Simulation summary

1. KInO₂ (Pna2₁): r2SCAN meta-GGA electron band mass 0.37 m0
2. TaNi₂Ag (P4/mmm), on the lattice of VNi2Ag: MACE-MPA-0 (machine-learned potential) softest optical mode frequency at q = 0 (negative if unstable) 91.53 cm-1
3. TiGeO4 (I-4m2), -2% biaxial strain in the (001) plane: rigid-ion Morse (force field) average volume per atom 10.7 A^3/atom
4. Hf₃Te₂ (I4/mmm), +0.75% biaxial strain in the (001) plane: HSE06+D3(BJ) density of electronic states g(E) within roughly 0.2 eV on either side of the Fermi level 0.336 states/eV per atom, energy relative to the unstrained structure 2.103 meV/atom, mean in-plane normal stress in the tension-positive convention 1.956 GPa
5. Li₂Ni₃Si (R-3m): mBEEF density of electronic states g(E) within roughly 0.2 eV on either side of the Fermi level 0.414 states/eV per atom
6. SiGe (P21), -1% uniaxial strain along [100]: DFT (PBEsol) (remark: without LO-TO splitting) maximum zone-center phonon frequency (no LO-TO splitting) 476 cm-1; vs lab value: Si0.5Ge0.5 (diamond-type random alloy, Fd-3m): highest zone-centre phonon 490 cm⁻¹ (film, 300 K, Raman scattering)
7. Si₂GeSn (Cm): DFT (PBEsol) average volume per atom 19.0 A^3/atom
8. Ga₄P₃Bi (R3m): PET-OMAD-S (machine-learned potential) B0 66 GPa
9. copper(III) fluoride (R-3c), +2.4% biaxial strain in the (10-10) plane: PET-OMAD-S+D3(BJ) (machine-learned potential) (remark: without LO-TO splitting) maximum zone-center phonon frequency (no LO-TO splitting) 557 cm-1
10. C15 LaPt2 (Fd-3m): DFT (PBEsol) softest optical mode frequency at q = 0 (negative if unstable) 59.21 cm-1
11. cubic perovskite strontium ferrate(IV) (Pm-3m): DFT-LDA density of electronic states g(E) within roughly 0.2 eV on either side of the Fermi level 0.238 states/eV per atom, DOS spin polarization near EF -32.73 %, maximum local spin moment 2.646 Bohr magnetons; vs lab value: ordered moment 2.7 μB (cubic perovskite, for Fe, 77 K, stoichiometric, helical order)
12. Ba₄SbTe₂Cl (I4/mmm): MS1 average volume per atom 43.1 A^3/atom
13. Ag₂Al (Cmmm): WC (remark: without LO-TO splitting) maximum zone-center phonon frequency (no LO-TO splitting) 251 cm-1
14. HfAgPtZn (I-4m2), on the lattice of HfRhPtZn: HISS+SOC density of electronic states g(E) within roughly 0.2 eV on either side of the Fermi level 0.340 states/eV per atom, mean carrier speed at the Fermi energy 5.524 10⁵ m/s
15. Ni3In (P63/mmc), -2.4% uniaxial strain along [1-100], other dimensions held: r2SCAN meta-GGA (remark: without LO-TO splitting) maximum zone-center phonon frequency (no LO-TO splitting) 280 cm-1
16. CaNbP (P4/nmm): DFT (PBEsol) softest optical mode frequency at q = 0 (negative if unstable) 156.3 cm-1
17. InGaAl₂Sb₄ (Amm2): TASK electron band mass 0.10 m0
18. K₂Mg₂Si₂O₇ (P-31m): DFT (PBEsol) E_form -2.65 eV atom⁻¹
19. fct iron platinum, +3% uniaxial strain along [100]: r2SCAN meta-GGA density of electronic states g(E) within roughly 0.2 eV on either side of the Fermi level 0.658 states/eV per atom, mean carrier speed at the Fermi energy 4.886 10⁵ m/s, DOS spin polarization near EF -62.21 %, maximum local spin moment 3.328 Bohr magnetons, tension-positive uniaxial stress 6.912 GPa; vs lab value: FePt (P4/mmm): ordered moment 2.8 μB (for Fe, by neutron diffraction, on a bulk sample)
20. V₂B₃ (Cmcm), +2% biaxial strain in the (001) plane: DFT (PBEsol) density of electronic states g(E) within roughly 0.2 eV on either side of the Fermi level 0.405 states/eV per atom, energy relative to the unstrained structure 13.48 meV/atom, mean in-plane normal stress in the tension-positive convention 12.71 GPa
21. Pt₂RhAl (P4/mmm): optPBE-vdW softest optical mode frequency at q = 0 (negative if unstable) 84.60 cm-1
22. La10PN (P2/m): DFT (PBEsol) crystal density 6.247 g/cm³, average distance from each atom to its closest neighbor 3.081 Å, lattice constant a 6.561 Å, b lattice parameter 3.726 Å, lattice parameter c 15.74 Å, angle β between the conventional lattice vectors a and c 97.97 degrees
23. BaCaTe₂ (P4/mmm): r2SCAN meta-GGA calculated energy gap 1.97 eV
24. SnSi₂Ge₃ (P3m1): PET-OMAD-S (machine-learned potential) softest optical mode frequency at q = 0 (negative if unstable) 27.62 cm-1